Simulation summary

- PbBiVO5 in P-1: DFT (PBEsol) (remark: doubtful) cell length a 5.746 angstrom; vs measured: a = 5.609, b = 7.111, c = 7.298 Å (298 K, X-ray and neutron diffraction, on the paper's own axes)
- ScW5 in Cmmm: PET-MAD-S 1.6 (machine-learned potential) volume 16.5 Å³ per atom
- Li2AuIn in F-43m, no. 216: HISS computed bandgap energy 0.00 eV
- Cd3Zn2Se2Te3 in R3m, no. 160, biaxially strained by -0.75% in the (0001) plane: PET-OMat-S (machine-learned potential) volume 30.7 Å³ per atom
- GaAlNP in R3m, no. 160: HSE06 hybrid DFT volume 15.5 Å³ per atom
- Mg4LaSi3 in P4/mmm: DFT-LDA density of states within about 0.2 eV of the Fermi energy 0.296 states/eV per atom
- Hf2ZrGa3 in Cmmm, no. 65: PET-OMat-S (machine-learned potential) Hill shear modulus 51.43 GPa, Young's modulus E in the Hill approximation 133.2 GPa, VRH Poisson's ratio 0.295, aggregate compressional wave velocity V_P 4.250 km/s, isotropic aggregate V_S 2.290 km/s, θ_D from elastic constants 287.5 K
- Bi2Te3-type In2Te3, +3% uniaxial strain parallel to [11-20]: r2SCAN+D3(BJ) unit cell dimension c 29.06 angstrom, calculated density 6.528 g/cc, mean nearest-neighbor separation 2.917 angstrom, d_min(Te–first shell) 2.870 angstrom, maximum first-shell Te–neighbour separation r_max 3.186 angstrom, average strain perpendicular to the loading direction -1.058 %; vs measured: In2Te3 (tetradymite type, R-3m): a = 4.27, c = 29.65 Å (high-pressure phase); unstrained In2Te3 (F-43m): density 5.75 g/cm³
- Pb2MnTeO6 in Fm-3m, no. 225, lattice parameters set to Ba2MnTeO6 values: HSE06 hybrid DFT (remark: without LO-TO splitting) ω_max(Γ) 720 1/cm
- hexagonal MgB2: OFR2 E_form -0.18 eV/atom; vs measured: formation enthalpy -51.5 kJ/mol, or -0.178 eV/atom (calorimetry)
- CdMnSn in P4/nmm, no. 129: rVV10 (remark: not the ground state) volume 21.4 Å³ per atom
- LiIrO2 in R-3m, no. 166: BEEF-vdW orientationally averaged effective hole mass (harmonic average) 2.525 m0, Hill shear modulus 27.10 GPa, Young's modulus E in the Hill approximation 75.49 GPa, C11 236.1 GPa, C12 124.3 GPa
- Cs5ClI4 in Immm, no. 71: HSE06 hybrid DFT E_form -1.82 eV/atom
- Zn3PdAg in C2/c, no. 15, lattice parameters set to Ni3PdAg values: r2SCAN meta-GGA (remark: without LO-TO splitting) ω_max(Γ) 278 1/cm
- Rb2YH5 in I4mm, no. 107: HISS volume 33.4 Å³ per atom
- BaNiBiO6 in P312, on the lattice of BaPtBiO6: r2SCAN+rVV10 computed bandgap energy 0.00 eV